Computed values

Measurements on CdS (F-43m) find a volume of 24.81 Å³/atom (diffraction). With DFT-HSE06, we obtain for rock-salt CdS a mean atomic volume of 20.3 Å³/atom. With DFT-r2SCAN, we obtain for C4CaSi4 (space group R-3m) a mean atomic volume of 11.6 Å³/atom. With DFT-r2SCAN, we obtain for AgBaCrO6Te (space group F-43m) a mean atomic volume of 12.3 Å³/atom. With DFT-r2SCAN, we obtain for LuYO3 (space group P63/mmc) a mean atomic volume of 14.6 Å³/atom. With DFT-r2SCAN, we obtain for Ga2Nb3Tc4 (space group I4/mmm) a mean atomic volume of 15.4 Å³/atom. With DFT-r2SCAN, we obtain for AgO2Rh (space group P6_3/mmc) a mean atomic volume of 12.8 Å³/atom. With DFT-r2SCAN, we obtain for AlBe2LiS4 (space group I-4) a mean atomic volume of 16.7 Å³/atom. Calculations on Mg3O8Sc4 (space group R-3m) with DFT-r2SCAN yield a mean atomic volume of 10.9 Å³/atom. When GeS (Pnma) is measured, the volume is 20.48 Å³/atom (diffraction). Calculations on rock-salt GeS (space group Fm-3m) with DFT-r2SCAN yield a mean atomic volume of 19.6 Å³/atom. With DFT-r2SCAN, we obtain for C3Er10Pb4 (space group I4/mmm) a mean atomic volume of 23.8 Å³/atom. As measured, NaNbO2 (P63/mmc) has a volume of 11.01 Å³/atom (diffraction). Calculations on NaNbO2 (space group P6_3/mmc) with r2SCANh yield a mean atomic volume of 10.8 Å³/atom. Calculations on AgAl2LiTe4 (space group I-4) with HSE06+D3 yield a mean atomic volume of 28.5 Å³/atom.